CCSD(T) embedded in MP2 predicts that CH$_3$SH adsorbed on a Sn–Ge dimer of the Ge(100) surface under −1% strain has a binding energy of the molecularly adsorbed state of 0.697 eV, a hydrogen migration barrier of 0.458 eV, a binding energy of the dissociatively adsorbed molecule of 2.01 eV and an energy gain upon dissociation of 1.31 eV.
PBE gives tetragonal TaW (101) (P4/nmm, No. 129) a surface energy per unit area of 3.2 J m⁻².
RPBE gives the (001) surface of PrRuSi (P4/nmm) a RPBE activation energy for H$_2$ dissociation from the gas phase of 0.36 eV, a RPBE dissociative adsorption energy of H$_2$ (adjacent fragments) of -0.17 eV and a H$_2$ dissociation TS energy (RPBE) of 0.36 eV.
HSE06 multiphonon capture (equal parabolas, linear coupling) plus radiative capture predicts that the Sr dopant in Al$_{30}$Ga$_6$N$_{36}$ has a base-10 logarithm of the hole capture coefficient of -10.7 cm³/s.
r2SCAN predicts that orthorhombic Pt$_2$Ge (112) (Pnma, No. 62) has a surface energy per unit area of 1.2 J m⁻².
HSE06 gives rhombohedral RhBO$_3$ (R$\bar{3}$c, No. 167) a computed direct band gap of 3.27 eV.
r2SCAN gives hexagonal ThPt$_2$Al$_3$ (P6/mmm, No. 191) a D$_{calc}$ of 10.71 g/cm^3, a cohesive energy of the solid of 5.76 eV/atom and an electronic DOS g(E$_F$) of 0.357 per eV per atom.
r2SCAN predicts that orthorhombic CsNiAs (100) (Pnma, No. 62) has an E$_{vac}$ − E$_F$ of 2.4 eV.
VASP (PBEsol with hybrid band edges) gives GaAs with Mg impurities at 10^16.5 cm⁻³, grown at 800 °C under conditions corresponding to 0.05 on a scale from anion-poor (0) to anion-rich (1) a base-10 logarithm of the hole concentration per cm³ of 16.61, a log₁₀ of the concentration of compensating charges in cm⁻³ of 12.45 and a dopant supersaturation of -0.714 eV.
HSE06 gives orthorhombic Tl$_2$Zn$_3$S$_4$ (C222, No. 21) an enthalpy of formation of -0.7 eV/atom.
r2SCAN+rVV10, against HSE06's band edges gives selenium substituting for bromine (SeBr) in orthorhombic CuBeBr$_3$ (P222$_1$, No. 17) an E$_A$ − E$_V$ of 1.66 eV and a depth of the defect's deepest level from the nearer band edge of 1.66 eV.
r2SCAN+rVV10 gives tetragonal Cs$_3$MgBrCl$_4$ (I4/mcm, No. 140) (gap: HSE06, wavelength: 589, thickness: 500) a computed Kane parameter E$_p$ for the transition across the lowest direct bandgap of 1.01 eV.
Our DFT code (PBE) gives the Pt-terminated Pt/Ni bilayer supported on Ru(0001) at T = 150 °C an E$_{exch}$ with layer 2 (minimum) of 0.33 eV, an adsorption energy (ΔE$_{ads}$) for CO of -1.28 eV and a C-O bond stretching frequency of CO in the on-top position of 2068 1/cm.
an estimate of Ce³⁺'s light (PBEsol ΔSCF and a learned potential's force constants) gives hexagonal YAcF$_6$ (P$\bar{6}$, No. 174) a predicted Stokes shift ΔS of the Ce³⁺ activator of 0.27 eV and an estimated FWHM of each of the two Ce³⁺ emission bands at 300 K of 204 meV.
r2SCAN predicts that triclinic Na$_4$MoO$_5$ (P$\bar{1}$, No. 2) has an enthalpy of formation of -2.1 eV/atom.
vdW-DF3-opt2 gives trigonal LaSiI (P$\bar{3}$m1, No. 164) a magnetization M of 0.0 μB per atom.